First-principles data

HSE06 run on La4Rh4AgAu [#12] finished: calculated electronic band gap = 0.0 eV
HSE06 run on CaAg [#63], constrained to the YAg lattice finished: calculated electronic band gap = 0.0 eV
HSE06 run on Rb2LiMoF6 [#225] finished: calculated electronic band gap = 4.4 eV
PBEsol run on Pb5Ge2Si3 [#160] finished: calculated electronic band gap = 0.0 eV
HSE06 run on Ga4AlAs5 [#119] finished: calculated electronic band gap = 1.5 eV; vs lab value: Al0.2Ga0.8As (alloy, F-43m): band gap 1.7 eV (film, host layers of quantum well solar cell)
r2SCAN run on BaPtGaSn2 [I4mm] finished: calculated electronic band gap = 0.0 eV
HSE06 run on GdScO2 [#166], P = 4 GPa finished: calculated electronic band gap = 0.0 eV
HSE06 run on Al2NP [#156] finished: calculated electronic band gap = 0.3 eV
M11 run on Ca2MgPAs [Cmc21] finished: calculated electronic band gap = 6.5 eV
CAM-B3LYP run on In2Al3P2Sb3 [R3m], at 0.5 GPa finished: calculated electronic band gap = 2.9 eV
HSE06 run on MgTi2C [#160] finished: calculated electronic band gap = 0.0 eV
HSE06 run on PtPbBiO6 [#149], (0001) biaxial strain, ε = +1.2% finished: calculated electronic band gap = 0.0 eV
HSE06 run on SnGe4C [#119], (001) biaxial strain, ε = +0.75% finished: calculated electronic band gap = 0.0 eV
r2SCAN+D3(BJ) run on YZn2SbO6 [R3] finished: calculated electronic band gap = 3.1 eV
PBE0-1/3 run on Fr2TlInCl6 [#225] finished: calculated electronic band gap = 4.9 eV
LDA run on CaAsN [#11] finished: calculated electronic band gap = 0.0 eV
r2SCAN+D3(BJ)-ATM+SOC run on Cs5HBr2F2 [#12] finished: calculated electronic band gap = 3.6 eV
optPBE-vdW run on AgAl4 [#166] finished: calculated electronic band gap = 0.0 eV
r2SCAN run on GaAl2N3 [#71], -2.4% uniaxial deformation along [010], cell otherwise fixed finished: calculated electronic band gap = 3.7 eV; vs lab value: GaAl2N3 (alloy, P63mc): band gap 4.87 eV (film, optical transmittance and reflectance)
HSE06 run on In3Ga2Al2P7 [#119], constrained to the In3Ga2Al2As7 lattice finished: calculated electronic band gap = 1.5 eV
r2SCAN run on Rb3TlCl4 [#139], (100) biaxial strain, ε = -1.5% finished: calculated electronic band gap = 4.2 eV
r2SCAN+rVV10 run on Ru2GeZn [#123] finished: calculated electronic band gap = 0.0 eV
HSE06 run on MgCd2ZnS4 [Pm] finished: calculated electronic band gap = 2.8 eV
HSE06 run on Tl2Pb2S3 [#12], +2% equibiaxial strain in (001), other strain components zero finished: calculated electronic band gap = 0.9 eV